When hexagonal LiO (biaxial ε$_∥$ = +1.6%, (10$\bar{1}$0) plane) is calculated with PBEsol+D3(BJ), the computed E$_g$^dir is 1.978 eV. In the lab, unstrained LiO (P63/mmc) shows an optical gap of 3.0 eV (powder, 295 K, UV/Vis diffuse reflectance). When LiNbO3-type ZnSnO3 (R3c) is calculated with LDA (VWN), the computed E$_g$^dir is 1.335 eV. As measured, it has a band gap of 3.4 eV. When RbBTiO$_4$ (F$\bar{4}$3m) is calculated with PBEsol, the computed E$_g$^dir is 4.219 eV. We ran HSEsol on GaAgSeTe (Cc) (P = 1.5 GPa) and found that its computed E$_g$^dir is 1.222 eV. When ZrHfLu$_2$N$_2$O$_4$ (C2) is calculated with HSE06, the computed E$_g$^dir is 4.194 eV. We ran r2SCAN on NaRb$_2$P (P6$_3$/mmc) (biaxial ε$_∥$ = +1.5%, (0001) plane) and found that its computed E$_g$^dir is 0.631 eV. When Pb$_2$Cs$_2$I$_2$Cl$_3$Br (Amm2) ([100], [001] shear strain component = +5.4%) is calculated with HSE06, the computed E$_g$^dir is 2.393 eV, the energy relative to the unstrained structure is 1.780 meV per atom and the shear stress σ$_s$ is 0.253 GPa. When GaCl3 (P-1) is calculated with DD-r2SCANH+SOC, the computed E$_g$^dir is 7.779 eV. When Mg3BN3 (P4/mmm) is calculated with PBE0, the computed E$_g$^dir is 2.204 eV. We ran BLYP on Hf$_2$NaN$_3$ (P$\bar{3}$m1) (+1% biaxial (0001) strain at constant perpendicular cell length) and found that its computed E$_g$^dir is 2.610 eV. We ran GW (G0W0 from HSE06) on orthorhombic Sb$_2$Se$_3$ (Pnma) (-3% biaxial (010) strain at constant perpendicular cell length) and found that its computed E$_g$^dir is 1.383 eV. Experimentally, unstrained Sb2Se3 (orthorhombic, Pnma) has a smallest direct gap of 1.17 eV (298 K). When GaCdAsS (R3m) is calculated with evGW0@r2SCAN, the computed E$_g$^dir is 1.654 eV. When HfPdGe (F-43m) is calculated with HSE06, the computed E$_g$^dir is 2.030 eV. We ran HSE06 on ScTaO4 (C2/c) (on the lattice of LuTaO4) and found that its computed E$_g$^dir is 5.453 eV. We ran HSE06 on Zn$_2$MgSSe$_2$ (I$\bar{4}$m2) (biaxial ε$_∥$ = +3%, (100) plane) and found that its computed E$_g$^dir is 2.658 eV. When Sn$_2$OBr$_2$ (C2/m) is calculated with optB86b-vdW, the computed E$_g$^dir is 2.292 eV. When GaBa$_2$O$_3$Cl (P4/nmm) (fixed Ba$_2$InO$_3$Cl cell) is calculated with AM05, the computed E$_g$^dir is 1.653 eV. We ran r2SCAN on Cd$_4$CsP$_2$As (P4/mmm) and found that its computed E$_g$^dir is 0.854 eV. We ran GLLB-SC on Zn2AlBiO6 (R3) (-3% biaxial strain in the (11-20) plane) and found that its computed E$_g$^dir is 2.435 eV. When GaCdCuS$_3$ (Cm) is calculated with PBE0, the computed E$_g$^dir is 2.114 eV. We ran HSE06 on Al$_2$AgCuSe$_2$Te$_2$ (P1) and found that its computed E$_g$^dir is 2.072 eV. When alpha-Zn2V2O7 (C2/c) (-1.5% uniaxial strain along [001], other dimensions held) is calculated with HSE06, the computed E$_g$^dir is 4.340 eV, the energy relative to the unstrained structure is 1.577 meV per atom and the uniaxial stress σ (positive in tension) is -2.442 GPa. When HgGa4As4S (R3m) is calculated with SCAN, the computed E$_g$^dir is 0.454 eV. We ran HSE06 on ScSbO$_4$ (Cmmm) (+1.6% [010] uniaxial strain) and found that its computed E$_g$^dir is 3.407 eV.